orthorhombic Zn2GaTaN4 (No. 61), v_N | the study of a defect (r2SCAN, against HSE06's band edges) | defect formation energy at mid-gap under the most favorable growth conditions: 1.89 eV
Cs2BaSrI6 (P21/c) | r2SCAN | cell volume per atom: 53 Å³/atom
tetragonal CsLaRh4As4 (No. 123) | r2SCAN | formation energy: -0.8 eV/atom
CsZnAmS3 (Cmcm) | HSE06 | calculated direct band gap: 2.02 eV
rhombohedral Sr3As2O6 (No. 166), (10-11)-oriented surface | r2SCAN | surface formation energy: 0.3 J m⁻²
monoclinic Na3Ga(HPO4)(PO4)(OH) (No. 12) | r2SCAN | formation energy: -2.2 eV/atom
rhombohedral ErAuO2 (No. 166) | r2SCAN | cell volume per atom: 16 Å³/atom
scheelite-type zirconium germanate | r2SCAN | modulus of elasticity in shear: 98 GPa | Young's modulus of elasticity: 256 GPa
Cd2Pt2O7 (Fd-3m), (111) surface, slab: large | RPBE | OH adsorption energy (RPBE): 0.24 eV | OOH adsorption energy (RPBE): 3.40 eV | ΔE_OH* − ΔE_OOH* calculated with RPBE: -3.15 eV
Bi4Sb3Br21 (R-3) | r2SCAN+rVV10 | compression modulus: 11 GPa
cubic Th3Ni3Sb4 (No. 220), (211)-oriented surface, spin polarisation off | r2SCAN (remark: may be polar) | surface formation energy: 1.3 J m⁻²
cubic Sr8O (No. 225) | r2SCAN | compression modulus: 14 GPa
triclinic LiMnPd14S16 (No. 1) | r2SCAN | compression modulus: 107 GPa
Na4Hf3Ti9N16 (P1) | r2SCAN | formation energy: -1.6 eV/atom
Rh8CdZn7Sb8 (R-3m) | r2SCAN+rVV10 | cell volume per atom: 18 Å³/atom
cubic Fe2PtSi (No. 216) | r2SCAN | compression modulus: 212 GPa
alpha-tin monosulfide (No. 62) | r2SCAN | compression modulus: 26 GPa; vs measured: bulk modulus = 36.6 GPa (synchrotron powder XRD under pressure)
orthorhombic BeSi4O9 (No. 39) | r2SCAN | modulus of elasticity in shear: 45 GPa | Young's modulus of elasticity: 107 GPa
WSi (P213), (312) surface | r2SCAN | surface formation energy: 2.6 J m⁻²
triclinic Cs3Li2GeAsP2 (No. 2) | HSE06 | calculated band gap: 1.7 eV
Y8AuIn7O24 (P-1) | r2SCANh | cell volume per atom: 13 Å³/atom
tetragonal Na3Pt5 (No. 123) | r2SCAN | cell volume per atom: 16 Å³/atom
orthorhombic Ti2BiO (No. 65) | r2SCAN | cell volume per atom: 20 Å³/atom
rhombohedral Al3C (No. 166), (10-17)-oriented surface | r2SCAN+rVV10 | surface formation energy: 1.5 J m⁻²
rhombohedral Sn2(CN2)3 (No. 161) | r2SCAN | cell volume per atom: 16 Å³/atom
Y3In2 (P4/mbm) | r2SCAN | magnetic moment: 0.0 μB/atom
BaCN2 (I4/mcm) | r2SCAN+rVV10 | STH binding energy: 0.23 eV | ε_STH − ε_VBM: 0.81 eV
hexagonal Ti7WC8 (No. 194) | r2SCAN | magnetic moment: 0.0 μB/atom
In2Se2S (I41/amd) | r2SCAN+rVV10 | compression modulus: 50 GPa
tetragonal LiCuSiS3 (No. 136), (101)-oriented surface | r2SCAN+rVV10 | electron affinity (semilocal DFT): 3.21 eV | ionisation potential from a semi-local functional: 5.32 eV
orthorhombic MgZnAl4As4Te2 (No. 31) | r2SCAN | compression modulus: 62 GPa
orthorhombic Ti19N20 (No. 47) | r2SCAN | compression modulus: 279 GPa